DFT results

Task: estimate the r²SCAN result for CoCrRhSe4 (Cm).
Answer: density 6.919 g/cc, mean nearest-neighbour distance 2.467 Å, lattice constant a 12.68 Å, b-axis length 3.666 Å, cell parameter along the c axis 6.235 Å and conventional unit cell angle β 118.7 °

Task: estimate the r²SCAN result for In2Ru (P4/mmm).
Answer: density 8.657 g/cc, mean nearest-neighbour distance 2.743 Å, lattice constant a 4.563 Å, cell parameter along the c axis 3.046 Å and mean distance between the ruthenium site and the 10 closest atoms 2.804 Å

Task: estimate the r²SCAN result for MnCoCu2Te4 (P-42m).
Answer: density 6.278 g/cc, mean nearest-neighbour distance 2.554 Å, lattice constant a 5.820 Å, cell parameter along the c axis 5.868 Å and mean distance between the cobalt site and the 4 closest atoms 2.520 Å

Q: What does r²SCAN give for AsAuF6 (Fm-3m)?
A: The density is 4.300 g/cc, the mean nearest-neighbour distance is 1.841 Å, the lattice constant a is 8.416 Å and the mean distance between the arsenic site and the 6 closest atoms is 1.754 Å.

Task: estimate the r²SCAN result for GaPbBi2 (Fm-3m).
Answer: density 10.02 g/cc, mean nearest-neighbour distance 3.344 Å, lattice constant a 7.723 Å and mean distance between the lead site and the 8 closest atoms 3.344 Å

Q: What does r²SCAN give for TiNbAl6 (Cmmm)?
A: The density is 3.998 g/cc, the mean nearest-neighbour distance is 2.697 Å, the lattice constant a is 5.411 Å, the b-axis length is 16.24 Å, the cell parameter along the c axis is 8.586 Å and the mean distance between the titanium site and the 12 closest atoms is 2.813 Å.

Q: What does r²SCAN give for Y2Sc2InN5 (C2)?
A: The density is 5.777 g/cc, the mean nearest-neighbour distance is 2.298 Å, the lattice constant a is 5.726 Å, the b-axis length is 16.73 Å, the cell parameter along the c axis is 5.760 Å and the conventional unit cell angle β is 109.4 °.

Q: What does r²SCAN give for Ta2NbMo6 (C2/m)?
A: The density is 11.65 g/cc, the mean nearest-neighbour distance is 2.742 Å, the lattice constant a is 13.19 Å, the b-axis length is 4.506 Å, the cell parameter along the c axis is 5.304 Å and the conventional unit cell angle β is 111.2 °.

Task: estimate the r²SCAN result for CsCl-type RhIn (Pm-3m) (-1.5% biaxial strain in the (001) plane).
Answer: density 10.91 g/cc, mean nearest-neighbour distance 2.783 Å, smallest first-neighbour distance of rhodium 2.783 Å, longest Rh–X distance (X = first-shell neighbor) 2.783 Å and out-of-plane strain ε_⊥ for the (001) orientation 3.278 %

Q: What does r²SCAN give for BaYSb (I4/mmm)?
A: The density is 5.292 g/cc, the mean nearest-neighbour distance is 3.381 Å, the lattice constant a is 4.921 Å, the cell parameter along the c axis is 18.03 Å and the mean distance between the antimony site and the 9 closest atoms is 3.474 Å.

Q: What does HSE06 give for CsZn4As3 (P4/mmm)?
A: The density is 5.424 g/cc, the mean nearest-neighbour distance is 2.685 Å, the lattice constant a is 4.202 Å, the cell parameter along the c axis is 10.73 Å and the mean distance between the cesium site and the 20 closest atoms is 4.068 Å.
In the lab, it shows a = 4.179, c = 10.571 Å (200 K, diffraction).

Q: What does r²SCAN give for Co2CuPtTi2Si6 (Pm)?
A: The density is 5.962 g/cc, the mean nearest-neighbour distance is 2.325 Å, the lattice constant a is 6.231 Å, the b-axis length is 3.629 Å, the cell parameter along the c axis is 8.160 Å and the conventional unit cell angle β is 104.7 °.